Computed values

When bismuth telluride (R-3m) (+2% biaxial strain in the (0001) plane) is calculated with PBEsol+D3(BJ) (remark: doubtful: the gap is so narrow that the bands may be crossed or inverted), the theoretical lowest direct bandgap is 0.077 eV. In experiments on unstrained Bi2Te3 (R-3m), the smallest direct gap is 0.18 eV. We ran LDA on GeSbScTe4 (R3m) (remark: doubtful: it includes the strain energy of another functional's geometry) and found that its formation energy per atom is -0.49 eV atom⁻¹. We ran PBE0@PBE on S5Se3Sn4 (Cm) (-1.5% biaxial strain in the (001) plane) and found that its theoretical energy gap is 1.86 eV. In experiments on unstrained SnS1.25Se0.75 (alloy, P-3m1), the optical gap is 1.71 eV (300 K, piezoreflectance). We ran SevenNet-0 (machine-learned potential) on LuO6Sc2Y (P-6m2) (remark: without LO-TO splitting) and found that its highest optical phonon frequency at Γ is 699 cm⁻¹. When MgO3Zn2 (P3m1) (at 16 GPa) is calculated with r²SCAN, the CBM effective mass is 0.26 mₑ. When AsPTa2 (Imm2) (-1% biaxial strain in the (001) plane) is calculated with MACE-MPA-0 (machine-learned potential), the volume is 16.3 Å³ per atom. When calcium chloride (Fm-3m) (+2.25% shear strain between [110] and [001]) is calculated with HSE06@PBE, the theoretical lowest direct bandgap is 6.414 eV. In experiments on unstrained CaCl2 (Pnnm), the band gap is 10.5 eV (single crystal, XPS and quantum yield). We ran GGA-PBEsol on BInN4Sc2 (Cm) (+1.5% biaxial strain in the (010) plane, other dimensions held) and found that its E_strain is 5.324 meV per atom and its half-trace of the in-plane stress tensor (compression negative) is 4.385 GPa. When PtNi3Al4 (P4/mmm) (+1.8% shear strain between [001] and [110]) is calculated with GGA-PBEsol, the density of electronic states g(E) within roughly 0.2 eV on either side of the Fermi level is 0.408 states/eV per atom, the E_strain is 1.295 meV per atom and the shear stress component is 1.934 GPa. We ran HSE on CdS5Zn4 (R3m) and found that its theoretical lowest direct bandgap is 2.813 eV. Experimentally, CdS5Zn4 (alloy, F-43m) has a band gap of 3.25 eV (film, 190 nm, optical absorption). We ran GGA-PBEsol on In3N6Sc2Y (C2/m) (remark: doubtful: the gap is so narrow that the bands may be inverted) and found that its hole conductivity effective mass (directional harmonic mean) is 0.530 mₑ. We ran PBE+D3(BJ) on MgZnO2 (P3m1) (+1.6% biaxial strain in the (0001) plane) and found that its E_strain is 3.416 meV per atom and its half-trace of the in-plane stress tensor (compression negative) is 2.852 GPa. We ran EAM (force field) on MoTa (Cmmm) (+3.6% shear strain between [100] and [010]) and found that its E_strain is 7.102 meV per atom and its shear stress component is 3.808 GPa. When SeTe3W2 (Pm) is calculated with rev-vdW-DF2, the theoretical energy gap is 0.00 eV. When Mo3S8W (P-6m2) (+1% biaxial strain in the (0001) plane) is calculated with PET-OMat-S+D3(BJ) (machine-learned potential), the E_strain is 2.826 meV per atom and the half-trace of the in-plane stress tensor (compression negative) is 2.562 GPa. When Ga3AlP3As (Cm) (-1.5% biaxial strain in the (010) plane) is calculated with GGA-PBE (remark: doubtful), the CBM effective mass is 0.13 mₑ.